With DFT-PBE, we obtain for RhVAs (space group Pnma) a maximum local spin moment of 1.520 μB. Calculations on ZrTa2HfSi4 (space group Pmm2) (biaxially strained by +2% in the (001) plane) with DFT-r2SCAN yield an average volume per atom of 17.1 A^3/atom. With r2SCAN+rVV10, we obtain for WReSSe3 (space group P3m1) (remark: doubtful: it includes the strain energy of another functional's geometry) a formation energy of -0.42 eV per atom. With DFT-PBE, we obtain for rock-salt NaBr (space group Fm-3m) a lattice parameter a of 6.031 Å, a ρ of 3.116 g cm⁻³ and a mean nearest-neighbour distance of 3.015 Å. In the lab, it shows a = 5.94 Å (NaCl structure, x-ray diffraction) and a density of 3.205 g/cm³ (cubic, 290.65 K). Calculations on alpha-beryllium bromide with PBE+D3 (remark: doubtful: the result may have an error that comes from the set-up or the analysis) yield a conduction-band effective mass of 0.42 mₑ. Calculations on orthorhombic lead(II) chloride ((001) in-plane biaxial strain of +4.5%, no out-of-plane cell relaxation) with DFT-PBEsol (remark: doubtful) yield a conduction-band effective mass of 0.91 mₑ. With DFT-PBE, we obtain for a nanosheet of indium(III) telluride an ionisation energy of 4.89 eV. Calculations on SiSn (space group P-3m1) with MACE-MPA-0 (machine-learned potential) yield an average volume per atom of 27.4 A^3/atom. Calculations on NbLi4KO5 (space group P-1) (biaxially strained by +1.5% in the (001) plane) with DFT-PBEsol (remark: doubtful) yield a conduction-band effective mass of 4.21 mₑ. With MACE-MPA-0+D3(BJ) (machine-learned potential), we obtain for GeSi3O8 (space group Immm) (+3% shear deformation between [010] and [001]) an E_strain of 2.296 meV per atom and a shear component of the stress tensor of 2.975 GPa. With DFT-PBEsol, we obtain for LiInH2F2 (space group R3m) (under 6 GPa) a dilatation ΔV/V of -9.397 %. With DFT (LDA), we obtain for B1 lithium chloride (biaxially strained by +3% in the (111) plane) an average volume per atom of 16.0 A^3/atom. When unstrained LiCl (Fm-3m) is measured, the volume is 17.00 Å³/atom (diffraction). Calculations on a sheet of WMoO6 (+2.4% biaxial strain in its plane) with DFT (LDA) (remark: doubtful) yield an ionisation energy of 8.35 eV. Calculations on MoCrN2 (space group P-3m1) with SevenNet-l3i5 (machine-learned potential) yield an average volume per atom of 9.5 A^3/atom. With DFT (LDA), we obtain for Cs2Pb2ClBr5 (space group Fmm2) an average volume per atom of 36.0 A^3/atom. Calculations on Janus SnSSe (space group P3m1) with r2SCAN+D3(BJ) yield a formation energy of -0.51 eV per atom. Calculations on CoAuPO4 (space group Cmcm) with DFT-r2SCAN yield a net magnetization of 0.00 μB per atom. With DFT (LDA), we obtain for Al2NP (space group R3m) an average volume per atom of 14.6 A^3/atom. Calculations on MnFeNi6 (space group P4/mmm) with DFT-PBEsol yield a density of electronic states g(E) within roughly 0.4 eV on either side of the Fermi level of 0.902 states/eV per atom, a spin polarization P close to the Fermi level of -19.87 % and a maximum local spin moment of 3.182 μB. Calculations on pyrite-type PtP2 (space group Pa-3) (+1.5% biaxial strain in the (001) plane) with DFT-PBE yield a theoretical E_gap of 1.03 eV. Calculations on cotunnite-type calcium hydride (space group Pnma) with DFT-PBEsol (remark: without LO-TO splitting) yield a highest optical phonon frequency at Γ of 1140 cm^-1. With PET-OMat-S (machine-learned potential), we obtain for PdPt3GeSi3 (space group Pm) (under 16 GPa) an average volume per atom of 14.4 A^3/atom. With DFT-PBE, we obtain for AuLa4LiO8 (space group Cmmm) (under uniaxial strain of +4.5% in the [001] direction) a conduction-band effective mass of 1.21 mₑ. With DFT (LDA), we obtain for Co3Ir (space group P-6m2) ((0001) in-plane biaxial strain of +2%, no out-of-plane cell relaxation) a net magnetization of 1.20 μB per atom. With DFT-HSE06, we obtain for a sheet of PtZrTiS6 (+3% biaxial strain in its plane) a theoretical direct band gap of 2.139 eV. With DFT-PBEsol, we obtain for MoVN2 (space group P-3m1) (biaxially strained by +1.2% in the (0001) plane) an average volume per atom of 9.3 A^3/atom. With DFT-r2SCAN, we obtain for GaAl5PAs5 (space group Cm) an average distance from the Ga site to its 4 nearest neighbors of 2.450 Å. Calculations on SnPbCTe (space group R3m) (under uniaxial strain of +2% in the [11-20] direction) with rev-vdW-DF2 yield an average volume per atom of 25.3 A^3/atom. With DFT-PBEsol, we obtain for La2Ni2Ga3Al (space group Amm2) (-1.5% biaxial strain in the (010) plane) a lattice parameter a of 4.116 Å, a b lattice parameter of 4.271 Å, a c-axis lattice parameter of 17.27 Å, a ρ of 6.905 g cm⁻³, a mean nearest-neighbour distance of 2.586 Å and a minimum first-shell coordination distance d_min of La of 3.162 Å. Calculations on AlGaInN3 (space group P3m1) with SevenNet-0 (machine-learned potential) yield an average volume per atom of 12.8 A^3/atom. With DFT-r2SCAN, we obtain for LiSbSe2 (space group I4_1/amd) (biaxially strained by +0.75% in the (100) plane) an E_strain of 0.690 meV per atom and a half-trace of the in-plane stress tensor (compression negative) of 0.801 GPa. Calculations on Sn3HfS7Se (space group P3m1) with PBE+D3(BJ) yield a ρ of 5.101 g cm⁻³, a mean nearest-neighbour distance of 2.581 Å, a lattice parameter a of 3.664 Å, a c-axis lattice parameter of 23.46 Å and an average distance from the Hf site to its 6 nearest neighbors of 2.603 Å.